Simulation summary

compound & space group & functional & calculated VBM–CBM gap [eV] & lab value \\
\hline
spinel manganese(II) chromite & - & DFT-PBE & 1.03 & band gap = 2.5 eV (single crystal, 10 K, optical conductivity onset from reflectivity) \\
ordered Ga$_{0.5}$Al$_{0.5}$Sb & R3m & HSE06@PBE & 0.65 & - \\